{"compound": "Ti2FeS4", "space_group": "C2/m, no. 12", "method": "MACE-MPA-0 (machine-learned potential)", "atomic volume [Å3/atom]": 15.8}
{"compound": "Sn2HfTe3S2Se", "system": "atomically thin sheet", "method": "r²SCAN", "remark": "doubtful: it includes the strain energy of another functional's geometry", "ΔE_mix vs. isostructural 2D HfSn2S5Se and 2D HfSn2Te5Se [meV atom⁻¹]": 23.32}
{"compound": "In4AlP5", "space_group": "I-4", "system": "As substituting for P (next to 4 In), 1 in 15", "method": "HSE06@PBE", "calculated largest eigenvalue gap in the neighborhood of the Fermi level [eV]": 1.758, "calculated occupied-unoccupied gap [eV]": 1.758, "experimental value": "Al0.2In0.8P (P63mc): band gap = 1.8 eV (nanostructure, 300 K, broad cathodoluminescence peak assigned to the shell)"}
{"compound": "ZnLi2Ge2O6", "space_group": "P2, no. 3", "method": "RPBE", "effective mass of electrons [m₀]": 0.41}
{"compound": "PbCdSSe", "space_group": "R3m", "method": "SevenNet-0 (machine-learned potential)", "remark": "without LO-TO splitting", "maximum zone-center phonon frequency (no LO-TO splitting) [cm^-1]": 197}
{"compound": "HgZn2SeTe2", "space_group": "P3m1, no. 156", "system": "neutral Zn-on-Hg antisite (ZnHg), 24-atom cell, μi = μi(pure element)", "method": "PET-MAD-S 1.6 (machine-learned potential)", "formation energy E_f [eV]": -1.09}
{"compound": "In2GaPAs2", "space_group": "P3m1", "system": "(11-20) surface, 4.2 Å film", "method": "PBEsol", "surface formation energy [J/m2]": 0.50}
{"compound": "kesterite copper zinc silicon selenide", "system": "neutral Zn-on-Cu antisite (ZnCu) (site 2 of 2), 32-atom cell, μi = μi(pure element)", "method": "PBEsol", "formation energy E_f [eV]": 0.57}
{"compound": "Hg5MgCd6S6Te6", "space_group": "P31m, no. 157", "method": "WC", "remark": "doubtful: it includes the strain energy of another functional's geometry", "formation energy referenced to the P3m1 phases of CdHgSTe and CdMgSTe [meV atom⁻¹]": 16.66}
{"compound": "ordered Mg0.2Zn0.8O", "space_group": "R3m, no. 160", "system": "neutral missing O atom (VO) (site 1 of 5), 30-atom cell, μi = μi(pure element)", "method": "LDA", "remark": "doubtful: it includes the strain energy of another functional's geometry", "formation energy E_f [eV]": 6.29}
{"compound": "Ba2ZrHfO6", "space_group": "P4/mmm", "system": "Cl substituting for O (next to 1 Hf and 1 Zr), 16.7% Cl", "method": "HSE03", "calculated largest eigenvalue gap in the neighborhood of the Fermi level [eV]": 3.057, "calculated occupied-unoccupied gap [eV]": 0.000}
{"compound": "ordered Ta0.5Nb0.5As0.5P0.5", "space_group": "Imm2, no. 44", "method": "PET-OMAD-S (machine-learned potential)", "remark": "without LO-TO splitting", "maximum zone-center phonon frequency (no LO-TO splitting) [cm^-1]": 371}
{"compound": "ordered NiGe0.5Si0.5", "space_group": "P21, no. 4", "method": "SevenNet-0 (machine-learned potential)", "remark": "without LO-TO splitting", "maximum zone-center phonon frequency (no LO-TO splitting) [cm^-1]": 347}
{"compound": "ordered Sc0.5In0.5N", "space_group": "P2/m, no. 10", "system": "neutral missing N atom (VN) (site 4 of 4), 24-atom cell, μi = μi(pure element)", "method": "PBEsol", "formation energy E_f [eV]": 2.02}
{"compound": "ordered Ge0.5Si0.5O2", "space_group": "Cmmm, no. 65", "system": "Si-site Sb (SbSi), 1 out of 4", "method": "PBEsol", "calculated largest eigenvalue gap in the neighborhood of the Fermi level [eV]": 1.247, "calculated occupied-unoccupied gap [eV]": 0.000}
{"compound": "AlN", "space_group": "F-43m", "system": "(110) surface, 9.3 Å film", "method": "PBE", "mean nearest-neighbor separation [Å]": 1.857, "height difference between the highest and lowest nuclei in the film [Å]": 7.765, "closest atom–atom distance [Å]": 1.796}
{"compound": "CuHfGe", "space_group": "I4/mmm, no. 139", "system": "(001) surface plane, 13.3 Å thick film", "method": "LDA", "density of states N(E) averaged over approximately EF ± 0.2 eV [states/eV per atom]": 0.458}
{"compound": "ordered CuIn0.5Ga0.5O2", "space_group": "P-3m1, no. 164", "method": "PBE0", "calculated largest eigenvalue gap in the neighborhood of the Fermi level [eV]": 2.487, "calculated occupied-unoccupied gap [eV]": 2.487}
{"compound": "B2 CuY", "system": "(110) surface plane, 12.3 Å thick film", "method": "PBE", "mean nearest-neighbor separation [Å]": 2.915, "height difference between the highest and lowest nuclei in the film [Å]": 9.884, "closest atom–atom distance [Å]": 2.853}
{"compound": "ordered Sn0.5Ge0.25Si0.25", "space_group": "R3m, no. 160", "system": "neutral Si-on-Sn antisite (SiSn) (next to 1 Si and 3 Sn), 28-atom cell, μi = μi(pure element)", "method": "r²SCAN", "remark": "doubtful: it includes the strain energy of another functional's geometry", "formation energy E_f [eV]": 0.00}
{"compound": "HfZrTi2O8", "space_group": "Imm2", "method": "r²SCAN", "formation energy from the elements [eV atom⁻¹]": -3.57}
{"compound": "Mg2Zn2S3Se", "space_group": "P3m1", "method": "PBE", "calculated largest eigenvalue gap in the neighborhood of the Fermi level [eV]": 2.174, "calculated occupied-unoccupied gap [eV]": 2.174}
{"compound": "ordered Hf0.5Zr0.5N", "space_group": "P4/nmm, no. 129", "method": "PBE+SOC", "density of states N(E) averaged over approximately EF ± 0.4 eV [states/eV per atom]": 0.306}
{"compound": "ordered Ga0.6Al0.4P0.6As0.4", "space_group": "Cm, no. 8", "system": "Al-site Mg (MgAl) (next to 2 As and 2 P), x_Mg = 25%", "method": "r²SCAN", "cell parameter a [Å]": 13.11, "cell parameter along the b axis [Å]": 3.882, "unit-cell parameter c [Å]": 9.702, "mean distance between the dopant and its 4 nearest neighbours [Å]": 2.534, "ΔV_atom/V_atom [%]": 1.434}
{"compound": "Hf3ZrTi2N6", "space_group": "C2/m", "system": "(100) surface, 14.1 Å film", "method": "PBEsol", "work function [eV]": 3.15}
{"compound": "NiPtFe", "space_group": "Cm, no. 8", "system": "neutral Pt-on-Fe antisite (PtFe) (next to 3 Fe, 6 Ni and 3 Pt), 36-atom host supercell", "method": "PBE", "average displacement of first-nearest-neighbor atoms away from the defect site [Å]": 0.036, "maximum host-atom displacement [Å]": 0.079}
{"compound": "NbSiC2", "space_group": "P63mc, no. 186", "system": "neutral Si-on-Nb antisite (SiNb), 32-atom cell, μi = μi(pure element)", "method": "PBE", "formation energy E_f [eV]": -0.11}
{"compound": "galena (PbS)", "space_group": "Fm-3m", "method": "PBEsol", "K0 [GPa]": 61, "experimental value": "bulk modulus = 51 GPa (alpha, rock salt (B1), angle-dispersive powder XRD in DAC)"}
{"compound": "lithium selenate", "space_group": "P21/c, no. 14", "method": "SevenNet-0 (machine-learned potential)", "G_VRH [GPa]": 14.71, "polycrystalline Young's modulus (Hill) [GPa]": 38.53, "maximum phonon frequency at Γ (simulation cell) [cm^-1]": 870.6, "Poisson's ratio (Hill)": 0.310, "longitudinal sound speed in the polycrystalline material [km/s]": 4.433, "aggregate shear-wave velocity VS [km/s]": 2.328}
{"compound": "PdPtSe2S2", "space_group": "P21/c, no. 14", "system": "(001) surface plane, 5.6 Å thick film", "method": "PBEsol", "ionisation energy [eV]": 5.21}
{"compound": "In2NP", "space_group": "R3m, no. 160", "system": "(11-20) surface plane, 3.8 Å thick film", "method": "PET-OMAD-S (machine-learned potential)", "surface formation energy [J/m2]": 0.53}
{"compound": "PtRh", "space_group": "P4/mmm, no. 123", "system": "(110) surface plane, 11.6 Å thick film", "method": "PBE", "remark": "doubtful: it includes the strain energy of another functional's geometry", "surface formation energy [J/m2]": 2.16}